Cd1 Mg2 Te4 Zn1 (space group P-4m2, tetragonal) was studied in PBEsol+D3, where its calculated energy gap equals 1.75 eV.
Within PBEsol, Mg3 Mn2 Ni1 (space group P4/mmm, tetragonal) is found to have a calculated energy gap of 0.00 eV.
Ti4IrAl5 (space group P4/mmm) was studied in HSE06, where its calculated energy gap equals 0.00 eV.
Within HSE06, Ba1 Cu1 Zn2 (space group R3m, rhombohedral) is found to have a calculated energy gap of 0.00 eV.
Within HSE06, Ag2 Al1 Cu1 Sc4 (space group R-3m, rhombohedral) is found to have a calculated energy gap of 0.00 eV.
Co3 Fe2 Mn1 Ni2 (space group P-4m2, tetragonal) was studied in HSE12s (remark: not the ground state), where its calculated energy gap equals 0.00 eV.
La2 Si1 Zn1 (space group P4/mmm, tetragonal) was studied in rVV10+U, where its calculated energy gap equals 0.00 eV.
Within WC, Ge1 N1 (space group Pnnm, orthorhombic) is found to have a calculated energy gap of 0.86 eV.
Within MGGAC, Mg2HfZrN4 (space group P2/m) is found to have a calculated energy gap of 1.77 eV.
Within HSE06, MgAg2TiSe4 (space group I-4) is found to have a calculated energy gap of 2.07 eV.
Mo1 O3 (space group Cmcm, orthorhombic) (-2% uniaxial strain along [100]) was studied in evGW@r2SCAN, where its calculated energy gap equals 0.98 eV. Measurements on unstrained Mo1 O3 (α, orthorhombic) find a band gap of 3.0 eV (bulk, approximate value).
Within HSEsol, HfTi7O16 (space group P1) (-1% uniaxial strain along [001]) is found to have a calculated energy gap of 3.84 eV.
Ag1 Hg1 P1 S4 (space group I-4, tetragonal) (on the lattice of NaHgPS4) was studied in r2SCANh, where its calculated energy gap equals 2.01 eV. In the lab, unstrained Ag1 Hg1 P1 S4 (Pc) shows a band gap of 2.63 eV (optical band gap).
chalcopyrite MgGeAs2 was studied in HSE06, where its calculated energy gap equals 1.53 eV.
Within CAM-B3LYP, rhombohedral LaAlO3 (space group R-3c) (+2% biaxial strain in the (10-10) plane, other dimensions held) is found to have a calculated energy gap of 8.74 eV. When unstrained LaAlO3 (perovskite, R-3c) is measured, the band gap is 5.6 eV.
In3 S4 (space group Cmmm, orthorhombic) was studied in r²SCAN, where its calculated energy gap equals 0.00 eV.
Cd2 Pb2 Se5 Sn1 (space group P-1, triclinic) (at 3 GPa) was studied in HSE12s, where its calculated energy gap equals 0.76 eV.
K1 La1 Se1 Te1 (space group R3m, rhombohedral) was studied in HSE06, where its calculated energy gap equals 2.42 eV.
Within r2SCAN+rVV10, Al5 Cu1 Ni2 (space group Imm2, orthorhombic) is found to have a calculated energy gap of 0.00 eV.
C7H9N (space group C2/c, monoclinic) was studied in B1WC, where its calculated energy gap equals 4.92 eV.
Within DD-PBE0, Ca1 Hf1 Na2 Te4 (space group P2/m, monoclinic) (+2% biaxial strain in the (010) plane) is found to have a calculated energy gap of 0.87 eV.
Se4 Sn3 (space group C2/m, monoclinic) (-1% biaxial strain in the (001) plane) was studied in r²SCAN, where its calculated energy gap equals 0.00 eV.
Within AM05, Cd1 La1 Pb1 (space group P63mc, hexagonal) is found to have a calculated energy gap of 0.00 eV.
Within HSEsol, SrHgIn3 (space group I4mm) is found to have a calculated energy gap of 0.00 eV.
Rb4CuAgP2 (space group Cm) was studied in revPBE0, where its calculated energy gap equals 2.58 eV.
Within HSE06+D3, C1 O2 (space group Pbcn, orthorhombic) is found to have a calculated energy gap of 8.34 eV.
AgSnTlS3 (space group Cmcm) (+1.6% biaxial strain in the (001) plane) was studied in WC, where its calculated energy gap equals 0.36 eV.
Ge1 S1 Se3 Sn1 (space group P3m1, trigonal) (+2.4% biaxial strain in the (0001) plane, other dimensions held) was studied in HSE06+D3, where its calculated energy gap equals 0.71 eV.
Within r²SCAN, Ba3 Ga2 Ge2 (space group Immm, orthorhombic) (-1.2% biaxial strain in the (001) plane) is found to have a calculated energy gap of 0.00 eV.
La1 Ru2 Si1 (space group Cmcm, orthorhombic) (at 4 GPa) was studied in r²SCAN, where its calculated energy gap equals 0.00 eV.
Cu1 In2 Ni2 (space group P-3m1, trigonal) (on the lattice of CuAu2In2) was studied in vdW-DF2, where its calculated energy gap equals 0.00 eV.
Al1 Ge2 O7 Sc1 (space group C2, monoclinic) was studied in HSE06, where its calculated energy gap equals 5.86 eV.